{"formula": "Sb", "case": "(0001) film, about 7 Å thick, with Bi for the outermost Sb", "xc": "r2SCAN meta-GGA", "remark": "doubtful", "workfunction [eV]": 3.73}
{"formula": "Co3Si", "sg": "P63/mmc, no. 194", "case": "(0001) surface plane, slab thickness = 5.9 Å", "xc": "DFT (PBEsol)", "workfunction [eV]": 5.06}
{"formula": "ordered Zr0.5Ti0.5Ge", "sg": "P-6m2, no. 187", "case": "(11-20) surface plane, slab thickness = 5.9 Å", "xc": "DFT-LDA", "workfunction [eV]": 4.22}
{"formula": "ordered Sb2S1.5Se0.5Te", "case": "neutral Te-site vacancy (V(Te)) (6-fold site) in a sheet, calculated in a cell of 20 atoms", "xc": "HSEsol", "remark": "doubtful: the k-mesh, or the interpolation on it, may be too coarse", "workfunction [eV]": 4.84}
{"formula": "TaN", "case": "thin film exposing the (11-20) face, slab thickness of about 9 Å", "xc": "DFT (PBEsol)", "workfunction [eV]": 4.49}
{"formula": "Ta2AsP", "sg": "Imm2", "case": "(100) surface, 5.1 Å film", "xc": "DFT (PBE)", "workfunction [eV]": 4.67}
{"formula": "3R graphite (C)", "case": "nanosheet, 3-layer-thick film", "xc": "rev-vdW-DF2", "remark": "doubtful", "workfunction [eV]": 4.46, "lab value": "C (bilayer graphene, P63/mmc): work function = 4.69 eV (few layers, 2 layers, 300 K, scanning Kelvin probe microscopy)"}
{"formula": "Fe2SSe", "sg": "P4mm", "case": "sheet, 5 layers", "xc": "DFT (PBE)", "remark": "doubtful", "workfunction [eV]": 4.32}
{"formula": "MnP-type NiSi", "sg": "Pnma, no. 62", "case": "(001) surface plane, slab thickness = 8.3 Å", "xc": "DFT (PBEsol)", "workfunction [eV]": 4.47, "lab value": "NiSi (Pnma): work function = 4.84 eV"}
{"formula": "WCSe", "sg": "Pmn21", "case": "sheet, 1 layer", "xc": "DFT-LDA", "workfunction [eV]": 4.69}
{"formula": "Ti4NbN5", "sg": "I4/m, no. 87", "case": "(100) surface plane, slab thickness = 13.5 Å", "xc": "r2SCAN meta-GGA", "workfunction [eV]": 2.87}
{"formula": "LuYOsAg", "sg": "F-43m, no. 216", "case": "(110) surface plane, slab thickness = 7.2 Å", "xc": "DFT (PBEsol)", "workfunction [eV]": 3.72}
{"formula": "Sr2AgAuBi2", "sg": "P-6m2, no. 187", "case": "(11-20) surface plane, slab thickness = 7.4 Å", "xc": "HSE06+D3(BJ)", "remark": "doubtful: the step to a band edge, which was taken from another method's bands, may not hold here", "workfunction [eV]": 4.03}
{"formula": "VSiC2", "sg": "P3m1", "case": "(11-20) surface, 4.7 Å film", "xc": "DFT-LDA", "workfunction [eV]": 4.86}
{"formula": "ZrPtGe2", "sg": "Pmn21", "case": "(100) surface, 6.2 Å film", "xc": "MS2", "workfunction [eV]": 4.43}
{"formula": "ordered W0.5Mo0.5", "sg": "P4/mmm, no. 123", "case": "(110) surface plane, slab thickness = 6.7 Å", "xc": "DFT (PBE)", "workfunction [eV]": 4.78}